Relaxed structures from a DFT study of Sr on Be's site in BeO (P63mc)

They can include metastable forms and reference structures, such as a clean host or a free molecule. Learned potentials proposed many of the starting structures, and made any amorphous part.

A periodic cell (Be51O52Sr), relaxed in r2SCAN with forces of up to 0.11 eV/Å left:
104
Lattice="6.7271 6.991 0 -2.6908 9.3213 0 4.0363 2.3303 8.741" pbc="T T T"
Sr 0.015 1.548 0.033
Be 2.754 10.882 0.002
Be 4.003 13.256 0.001
O 1.33 3.869 1.641
O -0.002 6.211 1.639
O 2.697 6.217 1.647
O 5.371 6.234 1.644
O 1.34 8.546 1.639
O 4.054 8.542 1.635
O -1.35 8.568 1.632
O -0.018 10.86 1.643
O 5.401 10.872 1.638
O 4.025 3.868 1.652
O 2.71 10.878 1.652
O 4.025 13.222 1.651
Be 2.681 3.096 2.187
Be 1.345 5.442 2.17
Be 4.029 5.426 2.187
Be 0 7.766 2.175
Be 2.688 7.773 2.174
O 6.724 8.546 2.178
Be 1.354 10.094 2.171
Be 4.054 10.095 2.178
Be 2.687 12.431 2.189
Be 5.38 12.437 2.175
Be 4.032 14.777 2.172
Be 5.336 7.75 2.326
Be -1.309 10.07 2.329
Be 6.723 10.147 2.328
O 2.687 3.102 3.847
O 1.349 5.448 3.807
O 4.032 5.419 3.842
O 0.001 7.758 3.822
O 2.681 7.78 3.815
O 1.355 10.093 3.807
O 4.051 10.092 3.824
O 2.686 12.43 3.841
O 5.38 12.437 3.816
O 4.04 14.771 3.813
O 5.315 7.736 3.93
O 8.13 7.723 3.93
O 6.72 10.174 3.931
Be 2.681 6.229 4.338
Be 6.727 8.548 4.335
Be 2.697 10.857 4.338
Be 4.047 13.219 4.336
Be 1.347 3.917 4.382
Be 4.032 3.876 4.4
Be 5.384 6.197 4.38
Be 1.338 8.545 4.357
Be 4.01 8.546 4.401
Be 0.025 10.859 4.381
Be 5.363 10.901 4.4
Be 6.732 13.204 4.357
Be 5.392 15.507 4.4
O 2.665 6.248 5.963
O 5.422 6.219 5.992
O 4.027 8.54 6.034
O 1.332 8.551 6.007
O 6.736 8.555 6.013
O 2.69 10.831 5.963
O 5.357 10.887 6.033
O 8.051 10.91 5.994
O 4.077 13.217 5.96
O 6.74 13.209 6.006
O 5.382 15.509 6.033
O 6.732 17.834 5.992
O 4.038 3.883 6.107
Be 4.035 5.553 6.49
Be 8.061 7.746 6.542
Be 5.398 7.78 6.543
Be 9.324 10.045 6.5
Be 1.342 10.102 6.536
Be 6.711 10.105 6.542
Be 2.794 12.368 6.476
Be 8.085 12.442 6.536
Be 4.038 14.74 6.543
Be 2.672 7.79 6.551
Be 4.035 10.085 6.558
Be 5.406 12.435 6.551
Be 6.73 14.755 6.554
O 4.032 5.893 8.037
O 9.026 9.874 8.046
O 3.097 12.195 8.024
O 6.691 5.386 8.202
O 8.017 7.667 8.201
O 5.434 7.832 8.199
O 2.627 7.866 8.203
O 4.069 10.019 8.202
O 6.646 10.108 8.196
O 5.503 12.433 8.204
O 8.129 12.426 8.197
O 6.729 14.76 8.208
O 8.055 17.143 8.199
Be 5.407 6.322 8.708
Be 4.049 8.524 8.727
Be 9.31 8.468 8.712
Be 6.738 8.566 8.728
Be 2.775 10.797 8.707
Be 7.966 10.847 8.707
Be 5.361 10.871 8.726
Be 4.159 13.149 8.712
Be 9.403 13.334 8.712
Be 5.353 15.482 8.739

A periodic cell (Be51O52Sr, charge +2, atomic moments summing to 1.8 μB), relaxed in r2SCAN with forces of up to 0.17 eV/Å left:
104
Lattice="6.7271 6.991 0 -2.6908 9.3213 0 4.0363 2.3303 8.741" pbc="T T T"
Sr 0.045 1.635 0.028
Be 1.427 4.014 0.001
Be 0.002 6.21 -0.001
Be 2.722 6.236 0.002
Be 2.739 10.882 0.002
Be 1.33 13.154 0.002
Be 3.988 13.249 0.004
O 1.327 3.862 1.638
O -0.003 6.211 1.641
O 2.693 6.208 1.646
O 1.343 8.54 1.639
O 4.056 8.536 1.64
O -1.35 8.557 1.638
O -0.021 10.854 1.64
O 2.71 10.87 1.648
O 5.407 10.87 1.636
O 4.021 13.214 1.649
O 4.02 3.858 1.651
O 5.364 6.219 1.651
Be 2.691 3.092 2.194
Be 4.016 5.407 2.189
Be 1.343 5.455 2.181
Be 0.011 7.756 2.185
Be 2.676 7.763 2.179
O 6.722 8.531 2.189
Be 1.369 10.083 2.176
Be 4.045 10.095 2.183
Be 2.685 12.423 2.189
Be 5.374 12.454 2.186
Be 4.03 14.76 2.178
Be 5.274 7.698 2.309
Be -1.244 10.022 2.316
Be 6.723 10.217 2.332
O 2.692 3.106 3.846
O 1.346 5.441 3.808
O 4.035 5.423 3.844
O -0.002 7.758 3.824
O 2.685 7.779 3.813
O 1.346 10.093 3.806
O 4.043 10.093 3.819
O 2.683 12.428 3.842
O 5.382 12.425 3.818
O 4.042 14.759 3.813
O 5.346 7.749 3.908
O 8.101 7.74 3.911
O 6.724 10.138 3.915
Be 2.677 6.231 4.332
Be 2.689 10.859 4.336
Be 4.045 13.205 4.336
Be 1.365 3.916 4.381
Be 4.039 3.878 4.37
Be 5.395 6.181 4.364
Be 1.334 8.546 4.356
Be 6.728 8.546 4.413
Be 4.002 8.558 4.388
Be 0.033 10.873 4.376
Be 5.348 10.896 4.396
Be 6.729 13.201 4.359
Be 5.386 15.489 4.394
O 5.415 6.228 5.981
O 2.663 6.251 5.961
O 4.029 8.542 6.019
O 9.413 8.517 5.988
O 1.329 8.555 6.003
O 6.735 8.552 6.026
O 2.689 10.838 5.965
O 5.365 10.88 6.025
O 8.055 10.897 5.994
O 4.069 13.209 5.968
O 6.738 13.207 6.006
O 5.377 15.512 6.026
O 4.042 3.899 6.13
Be 4.028 5.566 6.429
Be 2.663 7.804 6.53
Be 5.39 7.79 6.526
Be 9.332 10.046 6.496
Be 1.339 10.099 6.53
Be 4.036 10.085 6.544
Be 6.711 10.106 6.542
Be 2.789 12.366 6.457
Be 5.411 12.432 6.537
Be 8.078 12.442 6.525
Be 4.039 14.738 6.531
Be 6.73 14.754 6.55
Be 8.063 7.737 6.55
O 4.041 5.972 8.033
O 3.073 12.182 8.045
O 9.071 9.885 8.069
O 6.678 5.389 8.204
O 8.02 7.675 8.208
O 5.415 7.836 8.189
O 2.633 7.872 8.197
O 4.069 10.033 8.2
O 6.67 10.097 8.197
O 5.484 12.421 8.201
O 8.135 12.426 8.198
O 6.724 14.753 8.209
O 8.052 17.129 8.2
Be 9.326 8.461 8.724
Be 2.752 10.769 8.724
Be 5.37 10.867 8.737
Be 7.981 10.857 8.726
Be 4.169 13.155 8.723
Be 9.359 13.368 8.733

A periodic cell (Be51O52Sr, charge -2), relaxed in r2SCAN with forces of up to 0.38 eV/Å left:
104
Lattice="6.7271 6.991 0 -2.6908 9.3213 0 4.0363 2.3303 8.741" pbc="T T T"
O 0.001 6.214 1.64
O -1.351 8.562 1.631
O 1.332 8.552 1.637
O -0.024 10.858 1.636
O 4.03 13.222 1.64
O 1.342 3.88 1.657
O 4.024 3.864 1.651
O 2.7 6.225 1.651
O 5.369 6.212 1.658
O 4.039 8.541 1.661
O 2.689 10.878 1.659
O 5.393 10.887 1.663
O 6.703 8.545 2.101
Be 2.679 3.094 2.192
Be 1.347 5.444 2.183
Be 4.028 5.423 2.197
Be -0.003 7.769 2.179
Be 2.684 7.78 2.178
Be 1.34 10.1 2.178
Be 4.046 10.097 2.175
Be 2.694 12.425 2.173
Be 5.386 12.44 2.183
Be 4.029 14.773 2.177
Be 5.342 7.746 2.311
Be -1.339 10.086 2.3
Be 6.716 10.13 2.305
O 2.686 3.099 3.83
O 1.347 5.449 3.805
O 4.028 5.413 3.831
O 0 7.771 3.813
O 2.676 7.796 3.802
O 1.349 10.099 3.804
O 4.052 10.085 3.819
O 2.726 12.408 3.788
O 5.391 12.432 3.809
O 4.042 14.763 3.81
O 5.32 7.731 3.916
O 8.107 7.734 3.904
O 6.706 10.148 3.898
Be 2.677 6.24 4.345
Be 2.7 10.848 4.333
Be 4.063 13.213 4.338
Be 4.073 3.844 4.377
Be 1.329 3.904 4.379
Be 5.366 6.186 4.427
Be 4.017 8.537 4.397
Be 6.719 8.539 4.364
Be 1.331 8.554 4.366
Be 0.007 10.874 4.424
Be 5.37 10.896 4.393
Be 6.743 13.209 4.407
Be 5.386 15.519 4.405
O 2.657 6.363 5.912
O 2.719 10.788 5.949
O 7.946 10.865 5.939
O 4.104 13.204 5.948
O 4.226 3.752 5.95
O 5.439 6.219 5.997
O 4.043 8.544 6.027
O 6.723 8.547 6.016
O 1.327 8.565 6.002
O 5.348 10.881 6.022
O 6.689 13.252 5.986
O 5.375 15.521 6.025
O 6.727 17.795 5.987
Be 2.844 12.329 6.44
Be 5.393 7.731 6.542
Be 2.667 7.812 6.536
Be 8.086 7.77 6.535
Be 1.315 10.124 6.515
Be 4.045 10.071 6.549
Be 6.7 10.095 6.535
Be 5.452 12.453 6.53
Be 4.016 14.743 6.519
Be 6.725 14.733 6.532
Be 2.633 3.475 6.641
Be 3.719 5.352 6.63
Be 8.489 12.215 6.72
O 3.103 12.181 8.013
O 4.063 5.991 8.113
O 8.983 9.818 8.113
O 6.687 5.381 8.202
O 8.006 7.645 8.21
O 2.617 7.887 8.202
O 5.455 7.863 8.207
O 4.066 10.018 8.203
O 6.634 10.127 8.204
O 5.49 12.439 8.205
O 6.717 14.771 8.21
O 8.052 17.143 8.199
O 8.078 12.467 8.31
Sr 4.039 3.898 8.665
Be 5.42 6.352 8.713
Be 4.055 8.525 8.718
Be 9.3 8.453 8.71
Be 6.75 8.581 8.72
Be 2.77 10.801 8.693
Be 7.969 10.848 8.723
Be 5.357 10.88 8.718
Be 4.144 13.142 8.693
Be 6.764 13.224 8.738
Be 9.403 13.352 8.731
Be 5.343 15.477 8.728
Be 8.035 15.592 8.725

A periodic cell (Be51O52Sr, charge -1, atomic moments summing to 0.6 μB), relaxed in r2SCAN with forces of up to 0.17 eV/Å left:
104
Lattice="6.7271 6.991 0 -2.6908 9.3213 0 4.0363 2.3303 8.741" pbc="T T T"
Be 2.738 10.887 0.009
O 0.001 6.213 1.641
O 2.701 6.224 1.649
O 1.333 8.55 1.642
O 4.043 8.542 1.65
O -1.349 8.56 1.637
O -0.019 10.86 1.641
O 4.03 13.222 1.647
O 1.339 3.878 1.653
O 4.025 3.864 1.651
O 5.369 6.216 1.658
O 2.696 10.878 1.66
O 5.394 10.885 1.654
O 6.708 8.545 2.113
Be 2.682 3.095 2.188
Be 1.348 5.444 2.175
Be 4.029 5.422 2.192
Be -0.002 7.766 2.182
Be 2.686 7.779 2.175
Be 1.343 10.098 2.178
Be 4.049 10.097 2.176
Be 2.693 12.428 2.181
Be 5.386 12.44 2.183
Be 4.031 14.774 2.178
Be 5.342 7.748 2.312
Be -1.333 10.083 2.3
Be 6.717 10.131 2.305
O 2.689 3.101 3.836
O 1.353 5.446 3.805
O 4.031 5.417 3.834
O 0.003 7.759 3.828
O 2.68 7.791 3.808
O 1.349 10.098 3.812
O 4.053 10.089 3.822
O 2.717 12.418 3.81
O 5.398 12.435 3.82
O 4.041 14.767 3.818
O 5.321 7.731 3.922
O 8.117 7.732 3.913
O 6.713 10.152 3.906
Be 2.683 6.237 4.333
Be 2.701 10.854 4.335
Be 4.063 13.214 4.339
Be 1.338 3.903 4.368
Be 4.063 3.857 4.384
Be 5.372 6.187 4.405
Be 4.016 8.543 4.397
Be 6.722 8.54 4.351
Be 1.335 8.552 4.363
Be 0.014 10.874 4.4
Be 5.37 10.895 4.394
Be 6.751 13.201 4.389
Be 5.391 15.513 4.401
O 2.668 6.315 5.929
O 4.156 3.809 6.003
O 5.402 6.202 6.005
O 4.036 8.543 6.031
O 6.727 8.541 6.014
O 9.415 8.537 6.001
O 1.324 8.57 6.006
O 2.706 10.809 5.957
O 5.355 10.882 6.027
O 7.994 10.87 5.957
O 4.113 13.209 5.957
O 6.768 13.202 6.021
O 5.382 15.511 6.03
Be 2.668 7.812 6.541
Be 5.391 7.752 6.546
Be 8.072 7.756 6.544
Be 1.325 10.126 6.53
Be 6.698 10.092 6.537
Be 2.827 12.35 6.45
Be 5.445 12.438 6.546
Be 4.023 14.738 6.535
Be 3.905 5.48 6.56
Be 4.039 10.079 6.554
Be 9.325 10.19 6.563
Be 8.244 12.351 6.604
Be 6.736 14.739 6.55
O 3.102 12.188 8.014
O 4.056 5.987 8.086
O 8.967 9.812 8.09
O 6.686 5.382 8.201
O 8.007 7.643 8.205
O 2.617 7.884 8.198
O 5.449 7.858 8.202
O 4.063 10.022 8.204
O 6.634 10.122 8.197
O 5.494 12.437 8.207
O 6.723 14.764 8.21
O 8.05 17.147 8.198
O 8.1 12.449 8.261
Sr 4.012 3.906 8.669
Be 5.42 6.35 8.721
Be 9.298 8.445 8.725
Be 4.051 8.529 8.724
Be 6.746 8.576 8.726
Be 2.769 10.806 8.704
Be 7.962 10.847 8.718
Be 5.356 10.877 8.726
Be 4.145 13.144 8.704
Be 9.401 13.351 8.725
Be 5.346 15.473 8.735
Be 8.036 15.593 8.735

A periodic cell (Be51O52Sr, charge +1, atomic moments summing to 0.9 μB), relaxed in r2SCAN with forces of up to 0.31 eV/Å left:
104
Lattice="6.7271 6.991 0 -2.6908 9.3213 0 4.0363 2.3303 8.741" pbc="T T T"
Be 2.749 10.889 -0.001
Sr 0.015 1.504 0.102
O -0.002 6.221 1.637
O 2.695 6.22 1.643
O 5.375 6.252 1.641
O 1.341 8.548 1.635
O 4.06 8.539 1.635
O -1.351 8.582 1.627
O -0.024 10.86 1.643
O 5.403 10.876 1.645
O 4.029 13.23 1.649
O 1.328 3.875 1.652
O 4.025 3.873 1.651
O 2.709 10.878 1.651
Be 2.687 3.107 2.184
Be 4.021 5.426 2.183
Be 1.346 5.456 2.175
Be 0.009 7.765 2.179
Be 2.679 7.769 2.178
O 6.724 8.568 2.222
Be 1.364 10.092 2.171
Be 4.051 10.102 2.176
Be 2.688 12.435 2.18
Be 5.38 12.45 2.174
Be 4.031 14.776 2.173
Be 5.284 7.729 2.344
Be -1.256 10.05 2.34
Be 6.724 10.213 2.336
O 2.69 3.104 3.843
O 1.347 5.449 3.81
O 4.036 5.427 3.836
O -0.004 7.767 3.821
O 2.686 7.781 3.817
O 1.349 10.094 3.803
O 4.049 10.095 3.82
O 2.689 12.43 3.832
O 5.381 12.435 3.813
O 4.039 14.772 3.81
O 5.333 7.745 3.933
O 8.112 7.738 3.928
O 6.723 10.159 3.935
Be 2.683 6.23 4.343
Be 2.693 10.86 4.332
Be 4.047 13.216 4.333
Be 1.362 3.923 4.38
Be 4.039 3.881 4.378
Be 5.385 6.184 4.388
Be 1.338 8.545 4.357
Be 4.001 8.557 4.402
Be 6.725 8.552 4.407
Be 0.036 10.871 4.381
Be 5.352 10.906 4.397
Be 6.731 13.209 4.354
Be 5.385 15.497 4.401
O 2.672 6.241 5.968
O 5.411 6.22 5.997
O 4.031 8.542 6.029
O 9.416 8.513 5.987
O 1.336 8.553 6.005
O 6.731 8.555 6.027
O 2.694 10.834 5.956
O 5.363 10.883 6.027
O 8.049 10.901 5.988
O 4.075 13.213 5.956
O 6.74 13.208 6.003
O 5.376 15.513 6.029
O 4.038 3.875 6.095
Be 2.607 3.061 6.478
Be 4.031 5.535 6.508
Be 8.059 7.741 6.544
Be 2.673 7.787 6.544
Be 1.345 10.101 6.522
Be 4.038 10.084 6.547
Be 6.709 10.107 6.548
Be 2.788 12.371 6.452
Be 5.41 12.435 6.538
Be 8.086 12.442 6.528
Be 4.032 14.737 6.536
Be 6.731 14.755 6.542
Be 5.389 7.776 6.555
O 9.037 9.877 8.032
O 3.09 12.199 8.011
O 4.032 5.834 8.064
O 6.698 5.388 8.197
O 8.018 7.67 8.199
O 5.418 7.814 8.205
O 2.634 7.852 8.199
O 4.075 10.03 8.201
O 6.66 10.103 8.201
O 5.491 12.433 8.199
O 8.116 12.423 8.193
O 6.728 14.76 8.196
O 8.055 17.141 8.193
Be 5.396 6.305 8.708
Be 4.045 8.525 8.727
Be 9.307 8.452 8.705
Be 6.723 8.551 8.728
Be 2.774 10.785 8.698
Be 5.37 10.874 8.727
Be 7.965 10.862 8.706
Be 4.165 13.164 8.707
Be 9.408 13.321 8.705
Be 5.36 15.484 8.739
Be 8.043 15.572 8.738

A periodic cell (Be51O52Sr, charge -2), relaxed in r2SCAN with forces of up to 0.43 eV/Å left:
104
Lattice="6.7271 6.991 0 -2.6908 9.3213 0 4.0363 2.3303 8.741" pbc="T T T"
Sr -0.39 1.563 0.024
Be 1.329 13.145 0.008
Be 2.685 6.184 0.104
O 2.561 7.726 0.136
Be 1.272 8.569 0.144
Be 2.775 10.89 0.053
O 1.343 3.891 1.647
O 0.008 6.26 1.642
O 5.365 6.267 1.634
O 4.031 13.252 1.649
O 2.724 6.103 1.75
O -1.365 8.582 1.653
O -0.001 10.892 1.661
O 2.731 10.896 1.682
O 5.429 10.922 1.653
O 1.378 13.193 1.653
Be 2.753 7.801 1.812
O 1.244 8.623 1.78
O 4.149 8.58 1.823
O 6.767 8.563 2.14
Be 2.716 3.109 2.15
Be 4.056 5.422 2.235
Be 1.345 5.469 2.189
Be -0.021 7.799 2.241
Be 1.359 10.134 2.221
Be 4.074 10.088 2.201
Be 2.712 12.441 2.207
Be 5.391 12.481 2.182
Be 4.024 14.81 2.179
Be -1.302 10.106 2.297
Be 6.742 10.154 2.296
Be 5.352 7.788 2.392
O 2.749 3.1 3.762
O 1.334 5.5 3.784
O 1.381 10.123 3.843
O 4.04 10.139 3.842
O 2.698 12.451 3.842
O 5.375 12.487 3.808
O 4.039 14.81 3.819
O 4.063 5.437 3.881
O -0.017 7.78 3.87
O 2.69 7.797 3.894
O 8.135 7.751 3.918
O 6.724 10.197 3.885
O 5.368 7.77 3.979
Be 1.415 3.947 4.204
Be 0.045 10.863 4.349
Be 5.337 10.951 4.348
Be 4.055 3.896 4.408
Be 5.402 6.232 4.426
Be 2.682 6.278 4.351
Be 1.37 8.548 4.358
Be 4 8.567 4.384
Be 6.75 8.585 4.358
Be 2.711 10.897 4.375
Be 6.717 13.223 4.388
Be 4.039 13.252 4.404
Be 5.389 15.54 4.42
O 8.252 10.925 5.706
O 5.299 10.893 5.915
O 6.756 17.814 5.941
O 2.683 6.264 5.987
O 5.426 6.29 6.028
O 1.333 8.568 6.032
O 6.766 8.64 6.031
O 2.685 10.878 6.006
O 6.759 13.226 6.01
O 3.958 13.304 5.957
O 5.379 15.546 6.047
O 4.032 3.898 6.109
O 4.033 8.582 6.053
Be 6.812 10.309 6.278
Be 2.612 3.039 6.372
Be 4.046 5.585 6.506
Be 2.679 7.804 6.541
Be 1.347 10.118 6.532
Be 4.041 10.133 6.545
Be 2.794 12.444 6.535
Be 8.05 12.36 6.527
Be 8.057 7.793 6.555
Be 5.415 7.858 6.561
Be 4.037 14.741 6.553
Be 6.722 14.751 6.559
Be 5.949 12.037 6.832
O 8.794 9.829 7.838
Be 7.569 10.887 8.046
O 4.058 5.896 8.064
O 2.941 12.318 8.126
O 6.705 5.419 8.221
O 7.987 7.643 8.222
O 2.646 7.923 8.213
O 5.423 7.863 8.219
O 4.049 10.111 8.212
O 8.184 12.504 8.238
O 6.737 14.767 8.219
O 8.007 17.191 8.2
O 5.467 12.443 8.316
Be 5.409 6.324 8.713
Be 9.22 8.499 8.674
Be 4.055 8.6 8.73
Be 2.729 10.881 8.725
Be 4.097 13.188 8.723
Be 9.427 13.399 8.722
Be 8.035 15.622 8.74

A periodic cell (Be111O112Sr), relaxed in r2SCAN:
224
Lattice="-1.3454 11.6517 -4.3705 -9.4179 6.991 4.3705 9.4179 -2.3303 8.741" pbc="T T T"
O -1.344 8.56 -2.72
O -2.693 10.895 -2.72
O 0.006 10.893 -2.719
O -4.018 13.192 -2.717
Be -1.344 10.113 -2.184
Be -2.727 12.405 -2.02
O 0.003 3.579 -0.699
O -1.395 5.552 -0.532
O -2.7 7.8 -0.532
O 0.002 7.801 -0.531
O -4.041 10.095 -0.529
O -1.345 10.116 -0.523
O 1.353 10.097 -0.529
O -5.385 12.424 -0.529
O -6.702 14.733 -0.533
O -2.753 12.391 -0.412
Sr 0.006 1.555 0.043
Be -1.362 4.025 -0.026
Be -2.717 6.263 0.01
Be 0.003 6.26 -0.003
Be -4.04 8.552 0.002
Be -1.347 8.562 0.003
Be 1.356 8.554 0.005
Be -5.378 10.876 0.004
Be 0.013 10.854 0.05
Be -6.721 13.197 0.002
Be -8.042 15.487 0.009
Be -5.366 15.525 0.002
Be -9.305 17.778 -0.027
Be -2.703 10.854 0.051
Be -4.059 13.204 0.051
O -6.677 8.561 1.607
O -8.033 10.909 1.606
O 2.672 10.88 1.649
O -4.02 3.876 1.654
O -1.324 3.879 1.654
O 1.33 3.877 1.654
O -5.37 6.208 1.659
O -2.689 6.221 1.662
O 0.005 6.22 1.655
O 2.698 6.217 1.664
O -4.016 8.549 1.651
O -1.338 8.546 1.656
O 1.349 8.545 1.658
O 4.035 8.546 1.659
O -5.369 10.881 1.658
O -2.688 10.861 1.687
O -0.004 10.861 1.685
O -9.418 13.215 1.655
O -6.713 13.219 1.65
O -4.045 13.214 1.685
O -1.344 13.204 1.666
O -8.066 15.531 1.662
O -5.376 15.541 1.652
O 0.003 1.554 2.197
Be -2.674 3.099 2.188
Be 2.68 3.096 2.189
Be -4.022 5.431 2.192
Be -1.34 5.447 2.193
Be 1.348 5.444 2.193
Be 4.031 5.423 2.192
Be -5.345 7.765 2.184
Be -2.677 7.773 2.195
Be 0.004 7.772 2.192
Be 2.688 7.767 2.196
Be -6.72 10.102 2.167
Be -4.033 10.096 2.202
Be -1.345 10.091 2.211
Be 1.339 10.096 2.202
Be 4.005 10.1 2.184
Be -5.381 12.431 2.201
Be -2.687 12.43 2.195
Be -0.001 12.429 2.195
Be -8.055 12.461 2.183
Be -9.417 14.771 2.19
Be -6.715 14.767 2.193
Be -4.042 14.763 2.206
Be -8.062 17.087 2.19
Be 1.388 0.753 2.349
Be 0.003 3.153 2.352
O -7.662 7.532 3.671
O 6.324 9.865 3.673
O 4.05 0.779 3.842
O -2.673 3.098 3.849
O 5.381 3.107 3.84
O -6.653 5.336 3.838
O -4.004 5.422 3.84
O -1.338 5.444 3.846
O 1.349 5.44 3.845
O 4.019 5.404 3.842
O 5.315 7.664 3.835
O -5.255 7.758 3.837
O -2.654 7.771 3.845
O 0.005 7.767 3.843
O 2.67 7.756 3.844
O -6.746 10.085 3.831
O -4.035 10.101 3.85
O 1.315 10.096 3.849
O 3.918 10.09 3.837
O -5.379 12.427 3.848
O -2.688 12.428 3.847
O 0.001 12.428 3.846
O -8.019 12.54 3.839
O -6.707 14.788 3.844
O -4.041 14.758 3.843
O 2.682 3.095 3.851
O -1.35 10.097 3.855
O 1.412 0.739 3.957
O 0.003 3.179 3.961
Be -6.594 8.491 4.344
Be 6.619 8.458 4.343
Be 5.255 10.824 4.345
Be -8.051 11.014 4.345
Be 4.038 -0.773 4.372
Be 0.002 1.552 4.361
Be 2.719 1.551 4.421
Be 5.388 1.557 4.372
Be -1.355 3.907 4.423
Be 1.362 3.904 4.422
Be 4.03 3.868 4.377
Be -5.34 6.192 4.366
Be -2.674 6.218 4.376
Be 0.007 6.216 4.38
Be 2.688 6.207 4.377
Be 5.359 6.164 4.378
Be -3.98 8.549 4.382
Be -1.329 8.546 4.382
Be 1.338 8.543 4.38
Be 4.005 8.525 4.364
Be -5.385 10.871 4.377
Be -2.693 10.879 4.38
Be -0.013 10.877 4.38
Be 2.641 10.876 4.383
Be -4.033 13.2 4.375
Be -1.343 13.202 4.374
Be 1.349 13.203 4.376
Be -6.696 13.251 4.383
Be -5.372 15.55 4.377
Be -2.687 15.519 4.355
O 6.684 -0.758 5.978
O 5.378 1.56 6.026
O 4.039 3.882 6.027
O 6.717 3.903 6.017
O -5.374 6.214 6.021
O -2.682 6.218 6.028
O 0.004 6.215 6.033
O 2.692 6.213 6.029
O 5.378 6.212 6.027
O -6.739 8.531 6.023
O -4.026 8.547 6.03
O -1.336 8.545 6.031
O 1.344 8.544 6.03
O 4.037 8.544 6.018
O -5.394 10.861 6.026
O -2.694 10.871 6.027
O -0.002 10.874 6.027
O 2.689 10.87 6.03
O -4.043 13.183 6.021
O -1.343 13.193 6.027
O 1.357 13.184 6.021
O -2.697 15.487 5.979
O 2.703 1.56 6.056
O -1.356 3.897 6.059
O 1.362 3.893 6.058
Be 6.727 0.783 6.539
Be -1.342 14.752 6.538
Be 4.039 0.778 6.569
Be 0.003 3.104 6.559
Be 2.702 3.109 6.577
Be 5.383 3.112 6.56
Be 8.058 3.14 6.553
Be -4.029 5.439 6.555
Be -1.339 5.446 6.579
Be 1.347 5.443 6.578
Be 4.037 5.433 6.56
Be 6.725 5.451 6.559
Be -5.37 7.765 6.561
Be -2.684 7.771 6.557
Be 0.004 7.764 6.569
Be 2.693 7.768 6.553
Be 5.376 7.765 6.56
Be -4.038 10.096 6.561
Be -1.345 10.101 6.557
Be 1.342 10.099 6.561
Be 4.032 10.092 6.561
Be -2.691 12.422 6.558
Be 0.004 12.423 6.56
Be 2.703 12.417 6.56
Be -4.051 14.73 6.553
O 4.038 0.777 8.216
O 6.752 0.767 8.203
O 0.003 3.098 8.199
O 2.702 3.103 8.213
O 5.381 3.11 8.213
O -4.034 5.442 8.2
O -1.338 5.444 8.231
O 1.344 5.443 8.23
O 4.042 5.431 8.203
O -2.691 7.777 8.194
O 0.003 7.765 8.224
O 2.701 7.773 8.192
O -1.345 10.107 8.2
O 1.345 10.105 8.203
O -2.688 12.425 8.209
O 0.004 12.424 8.213
O -1.343 14.781 8.201
Be 5.389 1.552 8.744
Be 1.349 3.867 8.725
Be 4.038 3.882 8.748
Be -2.701 6.229 8.724
Be 2.708 6.223 8.724
Be -1.355 8.558 8.722
Be 1.362 8.554 8.723
Be -2.69 10.877 8.741
Be -0.002 10.875 8.742
Be -1.343 13.208 8.74
Be 0.003 6.218 8.784
O 1.359 3.835 10.349
O -1.378 8.58 10.347
O 0.003 6.216 10.489
Be 2.713 3.076 10.924
Be -1.452 5.375 10.866
Be 1.458 5.373 10.865
Be 0.003 7.896 10.866
